First-principles data

| Formula | Space group | System | Method | Remark | Result | measured |
|---|---|---|---|---|---|---|
| 2H-copper(I) aluminate | #194 | biaxial ε∥ = +1.5%, (10-10) plane | DFT-PBEsol | - | E_strained − E_unstrained 5.942 meV per atom; average in-plane stress (tensile positive) 6.777 GPa | - |
| In5P2Sb3 | #71 | - | DFT (r2SCAN) | - | D(E) averaged from about 0.2 eV below to about 0.2 eV above EF 0.505 states/eV per atom | - |
| CuGePSe | #160 | - | r2SCAN-L | - | D(E) averaged from about 0.2 eV below to about 0.2 eV above EF 0.151 states/eV per atom; ⟨vF⟩ 3.733 10⁵ m/s | - |
| Pb2ZnGe2O7 | P-421m | - | DFT (r2SCAN) | - | calculated E_gap 2.8 eV | - |
| NbMoCr3C2 | #8 | +2% strain applied along the [001] axis | DFT-PBEsol | doubtful: the average over energy may be far from the value at the Fermi level itself, and can even change the other way | D(E) averaged from about 0.2 eV below to about 0.2 eV above EF 0.676 states/eV per atom | - |
| ScSbSe3 | #11 | - | DD-r2SCANH | - | calculated E_gap 1.3 eV | - |
| LaLuO3 | R-3c | - | DFT (r2SCAN) | - | directional harmonic mean hole mass ⟨1/mh*⟩⁻¹ 0.974 m_0 | - |
| double perovskite Ba2YbTaO6 | - | - | DFT (r2SCAN) | 4f levels left out | calculated E_gap 4.0 eV | - |
| Rb2GeH5F | #107 | - | DFT-PBEsol | - | ΔEf -0.6 eV per atom | - |
| WMoCo | P3m1 | - | DFT-PBEsol | - | cell volume per atom 14 Å^3/atom | - |
| Sb4MnSe8 | R-3m | - | SevenNet-l3i5 (machine-learned potential) | - | cell volume per atom 27 Å^3/atom | - |
| Cu2AgIn4 | #166 | - | MACE-MPA-0 (machine-learned potential) | - | compression modulus 52 GPa | - |
| AgHg2AlS4 | #121 | - | PET-OMat-S (machine-learned potential) | - | compression modulus 55 GPa | - |
| IrIn4 | #229 | - | MS0 | - | D(E) averaged from about 0.2 eV below to about 0.2 eV above EF 0.784 states/eV per atom | - |
| Cu2TeSe6 | #162 | - | TM | - | ΔEf 0.0 eV per atom | - |
| He | Fm-3m | - | HSE06+D3 | doubtful: two programs disagree under rVV10 | crystallographic density Dx 0.524 g/cm3; ⟨dNN⟩ 2.618 angstrom; unit-cell parameter a 3.702 angstrom; avg. NN distance at the He site (12 neighbors) 2.618 angstrom | - |
| GaB2NSb2 | #156 | - | SOGGA | - | ΔEf 0.2 eV per atom | - |
| YHfIr2 | P4/mmm | - | WC | - | D(E) averaged from about 0.2 eV below to about 0.2 eV above EF 0.702 states/eV per atom; ⟨vF⟩ 3.953 10⁵ m/s | - |
| CoPtAg2Al4 | #99 | - | DFT (r2SCAN) | - | elastic stiffness constant C13 119.5 GPa; elastic stiffness constant C33 148.5 GPa; elastic stiffness constant C44 66.51 GPa; largest atomic spin magnetic moment 0.982 Bohr magnetons; orbital part of the moment on the most strongly magnetic element 0.025 Bohr magnetons; νH 0.337 | - |
| antifluorite K2ReCl6 | Fm-3m | - | PBEsol+SOC | not the ground state | largest atomic spin magnetic moment 2.187 Bohr magnetons; maximum on-site orbital magnetic moment (absolute value) 0.068 Bohr magnetons | ordered moment = 2.6 μB (for Re, neutron diffraction) |
| LN | #160 | - | DFT (r2SCAN) | - | calculated minimum direct band gap 4.220 eV | LiNbO3 (R3c): smallest direct gap = 4.3 eV (single crystal, 298 K, direct transition) |
| BeAg2SnTe4 | #1 | - | DFT (r2SCAN) | - | ΔEf -0.2 eV per atom | - |
| Mg2HgSSe2 | Cmc21 | - | optB88-vdW | - | calculated E_gap 1.5 eV | - |
| ilmenite-type magnesium metagermanate | - | - | SCAN | - | calculated E_gap 4.8 eV | MgGeO3 (Pbca): optical gap = 5.68 eV (polycrystal, 295 K, diffuse reflectance) |